Simulation summary

We ran r2SCAN+rVV10 on NaBa3SiSb in Pmn2_1 and found that its computed Kane energy parameter of the lowest vertical band-to-band transition is 0.77 eV.

We ran DFT (PBEsol) on Th3Be2Si3H in P-62m and found that its electron-phonon resistivity at 300 K is 66 uOhm cm.

In experiments on MnS (Fm-3m), the formation enthalpy is -214 kJ/mol (298 K, thermochemical tables). We ran DFT (r2SCAN) on γ-MnS in P63mc and found that its formation energy is -1.1 eV/atom.

When MgGaI3 in R-3 is calculated with optB86b-vdW, the formation energy is -0.8 eV/atom.

We ran r2SCAN+rVV10 on AgHgAuS2 in C2/c and found that its net magnetic moment μ is 0.0 Bohr magnetons per atom.

In the lab, NbPS (Immm) shows a band gap of 0 eV (a metal, no gap). When NbPS in Immm is calculated with DFT (r2SCAN), the computed bandgap is 0.0 eV.

When LiPdCu6 in I4/mmm is calculated with DFT (r2SCAN), the net magnetic moment μ is 0.0 Bohr magnetons per atom.

As measured, LiF (Fm-3m) has an electronic permittivity of 1.9 (from n squared). We ran DFT (r2SCAN) on LiF in P6_3/mmc and found that its high-frequency dielectric constant ε_∞ is 1.86, its frequency of the lowest Γ-point optical mode is 248 1/cm, its highest Γ-point phonon frequency including LO–TO splitting is 681 1/cm and its average frequency of the IR-active modes is 316 1/cm.

When LiMgN in F-43m is calculated with an optimally tuned hybrid (PBE-based), the computed lowest direct band gap minus fundamental band gap from the optimally tuned hybrid is 0.11 eV, the tuned percentage of short-range HF exchange is 25.2 % and the Wannier spread Ω of the orbital used for tuning is 1.48 Å².

When InTe in R-3m is calculated with DFT (PBE), the net magnetic moment μ is 0.0 Bohr magnetons per atom.

In the lab, NaSn2As2 (R-3m) shows a volume of 25.55 Å³/atom (diffraction). When NaSn2As2 in P6_3/mmc is calculated with r2SCAN+rVV10, the cell volume per atom is 26 Å³/atom.

When NaPd7H2 in Fm-3m is calculated with DFT (r2SCAN), the formation energy is -0.1 eV/atom.

Measurements on Ta2O5 (phase not stated) find a density of 8.2 g/cm³ (given as specific gravity) and a cohesive energy of 7.16 eV per atom (atomization enthalpy at 298 K, from measured heats, thermochemical cycle). We ran DFT (r2SCAN) on B-Ta2O5 in C2/c and found that its mass density is 8.75 g cm⁻³, its energy above the lowest-energy combination of other phases is -112 meV/atom and its energy of cohesion is 7.39 eV/atom.

Measurements on HfB2 (P6/mmm) find a density of 11.2 g/cm³ (ceramic, bulk density) and a cohesive energy of 7.24 eV per atom (hexagonal, atomization energy from thermochemical data at 298 K). When AlB2-type HfB2 in P6/mmm is calculated with DFT (r2SCAN), the mass density is 11.21 g cm⁻³, the energy above the lowest-energy combination of other phases is -271 meV/atom, the energy of cohesion is 7.32 eV/atom and the DOS(E_F) is 0.09 per eV per atom.

We ran r2SCAN+rVV10 on Y8Ru4N3 in P4/mmm and found that its cell volume per atom is 18 Å³/atom.

When HgZn2S3 in Cc is calculated with r2SCAN+rVV10, the mass density is 5.59 g cm⁻³, the energy above the lowest-energy combination of other phases is 21 meV/atom and the energy of cohesion is 2.93 eV/atom.